NbSi5C6 in P3m1
functional: AM05
theoretical band gap E_g: 0.00 eV

ScAlF6 in Fm-3m
functional: DD-r2SCANH
theoretical band gap E_g: 13.85 eV

Sc3TiBi2P2 in P3m1
functional: WC
theoretical band gap E_g: 0.00 eV

ScSeCl in P63mc
functional: HSE06+D3(BJ)
theoretical band gap E_g: 2.90 eV

CaGa2Si2 in P6_3/mmc
functional: HISS
theoretical band gap E_g: 0.00 eV

HgZnSTe in I2_12_12_1, uniaxial [001] strain of +1.5%
functional: DD-r2SCANH
theoretical band gap E_g: 1.21 eV

MgSnBr6 in R-3, -3% biaxial strain in the (0001) plane
functional: HISS+SOC
theoretical band gap E_g: 2.75 eV

MgZn3O4 in P-43m, at a pressure of 6 GPa
functional: HSE06
theoretical band gap E_g: 3.03 eV
lab value: Mg0.25Zn0.75O (alloy, wurtzite, P63mc): band gap = 3.8 eV (film, 300 K, optical absorption)

Lu3Ni2O6 in I4/mmm, with the lattice vectors of La3Ni2O6
functional: HSE06
theoretical band gap E_g: 0.00 eV

Ba2Zn3 in P-3m1
functional: HSE06
theoretical band gap E_g: 0.00 eV

Mg2HgO3 in P4_2/mmc
functional: HSE06
theoretical band gap E_g: 1.94 eV

Rb2HgO2 in I4/mmm
functional: HSE06@PBE
theoretical band gap E_g: 3.67 eV

HfTiP in P-62m
functional: HSE06
theoretical band gap E_g: 0.00 eV

SnSTe in P6_3mc
functional: LDA
theoretical band gap E_g: 0.00 eV

AlAsS3Se in P1
functional: DD-RSH-CAM
theoretical band gap E_g: 2.96 eV

CuBi2CrO6 in C2/m
functional: HSE06
remark: doubtful
theoretical band gap E_g: 1.09 eV

WNb2CN2 in Amm2
functional: HSE06
theoretical band gap E_g: 0.00 eV

Zr2SSe2Te in Cm, uniaxial [010] strain of -1%
functional: HSE06+D3(BJ)
theoretical band gap E_g: 0.00 eV

rhodium monophosphide (RhP) in Pnma
functional: PBEsol
theoretical band gap E_g: 0.00 eV
lab value: RhP (phase not stated): band gap = 0 eV (a metal, no gap)

InAlS2 in Ima2
functional: PBEsol
theoretical band gap E_g: 1.01 eV

MoNb4N5 in P-6m2
functional: HISS
theoretical band gap E_g: 0.00 eV

BeZn5S4Se2 in P3m1
functional: r2SCAN
theoretical band gap E_g: 2.38 eV

SrHfO3 in R3c, on the lattice of SrTiO3
functional: TASK
theoretical band gap E_g: 5.96 eV
lab value: unstrained SrHfO3 (cubic perovskite, Pm-3m): band gap = 6.1 eV

MgZn3Se4 in P3m1, with the lattice vectors of MgZn3S4
functional: PBEsol
theoretical band gap E_g: 1.99 eV

V2MoIr in P4/mmm
functional: HSE06
theoretical band gap E_g: 0.00 eV

Mo3S3Se2Te in P3m1, +1.6% uniaxial strain along [1-100], other dimensions held
functional: LDA
theoretical band gap E_g: 0.00 eV

dititanium nitride (Ti2N) in R-3m
functional: LDA
theoretical band gap E_g: 0.00 eV

Y2Se2Te in P-3m1, with the lattice vectors of Y2S2Te
functional: DD-PBE0
theoretical band gap E_g: 1.60 eV

calcium metavanadate (CaV2O6) in C2/m, -4.5% equibiaxial strain in (001), other strain components zero
functional: HSE06
theoretical band gap E_g: 4.60 eV

BaPtCu in P-6m2, with the lattice vectors of BaPtZn
functional: HSE06
theoretical band gap E_g: 0.00 eV

InAlSb2 in P3m1, +1.5% (11-20) biaxial strain
functional: HSE06
theoretical band gap E_g: 0.67 eV

Pt2NiGa in P4/mmm, +2.25% shear deformation between [001] and [100]
functional: HSE12s
theoretical band gap E_g: 0.00 eV